Calculated properties

tetragonal Sn2SSe (P4/mmm), at the lattice parameters of Pb2SSe by LDA → computed band gap 0.00 eV
KCdCrBr6 (P312), +0.5% biaxial strain in the (0001) plane by HSE06 → lattice constant a 6.955 Å, lattice constant c 7.245 Å, density 3.736 g/cm³, mean distance to the nearest neighbour 2.646 Å, shortest distance from Br to its first shell of neighbours 2.525 Å, longest distance from Br to its first shell of neighbours 2.788 Å
rhombohedral MgHg5S6 (R32) by TASK → computed band gap 0.97 eV
orthorhombic W3ZrS6Te2 (Imm2), ε_[001] = +2%, uniaxial by optB88-vdW → density of states within about 0.4 eV of the Fermi level 0.406 states/eV per atom
rhombohedral BaSrIn2 (R3m) by r²SCAN+SOC → density of states within about 0.2 eV of the Fermi level 0.320 states/eV per atom, mean Fermi velocity 2.144 10⁵ m/s
rhombohedral Mn2NiWO6 (R3) by PBE+U → computed gap between filled and empty bands at the mesh's k-points, which can be wider than the band gap (0 if under 0.1 eV) 2.66 eV
tetragonal Bi2OS2 (P4/nmm) by r²SCAN+D3(BJ) → computed band gap 1.10 eV [experiment: optical gap = 0.99 eV (from a Tauc plot that assumes a direct transition, at an unstated temperature, by diffuse reflectance, on a powder)]
monoclinic C4H10N12O8 (C2/c), pressurized to 3 GPa by PBEsol+D3(BJ) (remark: doubtful: the k-points may have missed a band edge, or a crossing of bands) → hole mass (harmonic mean over directions) 2.132 m_e